Calculated properties

* zinc-blende indium(III) antimonide (F-43m): HSE03 calculated band gap 0.00 eV [experimental value: band gap 0.18 eV (cubic, 300 K)]
* TiGaCl6 (R3), sheet, 2 layers: DFT-PBEsol calculated band gap 0.32 eV
* MgO (Fm-3m), (110) surface, 10.4 Å film: PBE0@PBE calculated band gap 4.45 eV [experimental value: bulk MgO (rock-salt, Fm-3m): band gap 7.8 eV (approximate)]
* rock-salt lead(II) selenide(001) surface (Fm-3m), 15.5 Å slab: SCAN calculated band gap 0.96 eV [experimental value: bulk PbSe (Fm-3m): band gap 0.27 eV (powder, diffuse reflectance)]
* cubic lead dichloride (PbCl2) (Fm-3m), (110) facet, 9.8 Å slab: hybrid DFT (HSE06) calculated band gap 4.50 eV [experimental value: bulk PbCl2 (orthorhombic, Pnma): band gap 4.88 eV (298 K)]
* CABB double perovskite: DFT-PBEsol calculated band gap 1.10 eV [experimental value: band gap 2.3 eV (indirect)]
* trigonal ordered In0.5Ga0.5P0.5Sb0.5 (P3m1): HSE06+D3(BJ) calculated band gap 0.67 eV
* trigonal ZrHf2S6 (P-31m), two-dimensional (2D) nanosheet, number of layers: 1: HSE06@PBE calculated band gap 2.10 eV
* SnPtSe4 (Imma), (110) surface, 5.4 Å film: DFT-PBE calculated band gap 0.15 eV
* rhombohedral chromium(III) bromide (CrBr3) (R-3): vdW-DF2 calculated band gap 1.28 eV [experimental value: optical gap 1.48 eV (1.6 K, photoluminescence)]
* trigonal Al2AsBi(11-20) surface (P3m1), 8.6 Å slab: B3LYP calculated band gap 2.01 eV
* claudetite I (diarsenic trioxide): PBEsol+D3(BJ) calculated band gap 3.66 eV [experimental value: band gap 4.0 eV (monoclinic)]